First-principles data

Task: estimate the DFT (r2SCAN) result for NaSnCl$_{3}$ in R$\bar{3}$, no. 148.
Answer: cell volume per atom 29.4 Å3/atom

Task: estimate the hybrid DFT (HSE06) result for SrZnAsH in P3m1, no. 156.
Answer: cell volume per atom 18.7 Å3/atom

Q: What does DFT (r2SCAN) give for Na$_{2}$Ga$_{2}$S$_{3}$ in C2/m, no. 12?
A: The cell volume per atom is 21.3 Å3/atom.

Task: estimate the DFT (r2SCAN) result for Yb$_{2}$RhAg$_{3}$ in R$\bar{3}$m, no. 166.
Answer: cell volume per atom 19.9 Å3/atom

Q: What does r²SCAN+D4 give for anticotunnite Li$_{2}$S?
A: The cell volume per atom is 14.2 Å3/atom.
Experimentally, Li2S (Fm-3m) has a volume of 15.62 Å³/atom (diffraction).

Q: What does r²SCAN+rVV10 give for Li$_{2}$ClF$_{3}$ in C2/m, no. 12?
A: The cell volume per atom is 10.8 Å3/atom.

Task: estimate the hybrid DFT (HSE06) result for BaBi$_{2}$MgO$_{6}$ in R3, no. 146.
Answer: cell volume per atom 14.2 Å3/atom

Task: estimate the r²SCAN+rVV10 result for Sr3SnBr4F4 in P4mm.
Answer: cell volume per atom 21.4 Å3/atom

Task: estimate the DFT (r2SCAN) result for ordered Hf$_{0.5}$Zr$_{0.5}$O$_{2}$ in Pm, no. 6.
Answer: cell volume per atom 11.3 Å3/atom

Task: estimate the r²SCAN+rVV10 result for CsLiTlAsO$_{4}$ in Cmc2$_{1}$, no. 36.
Answer: cell volume per atom 17.4 Å3/atom

Task: estimate the DFT (r2SCAN) result for Rb2ZrTe2Se in Cmc21.
Answer: cell volume per atom 41.3 Å3/atom

Task: estimate the DFT (PBEsol) result for Li$_{2}$SbTe$_{5}$ in P4/mmm, no. 123.
Answer: cell volume per atom 27.6 Å3/atom

Q: What does r²SCAN+rVV10 give for Ho$_{3}$Ru$_{2}$Ge$_{3}$ in Cmcm, no. 63?
A: The cell volume per atom is 19.4 Å3/atom.

Q: What does rev-vdW-DF2 give for NH4F in P-43m?
A: The cell volume per atom is 5.9 Å3/atom.
In the lab, NH4F (P63mc) shows a volume of 10.17 Å³/atom (diffraction).

Task: estimate the DFT (r2SCAN) result for huntite-type LuAl$_{3}$(BO$_{3}$)$_{4}$.
Answer: cell volume per atom 8.9 Å3/atom

Q: What does DFT (r2SCAN) give for Na$_{7}$Zn$_{3}$Cl$_{13}$ in P6$_{3}$, no. 173?
A: The cell volume per atom is 26.3 Å3/atom.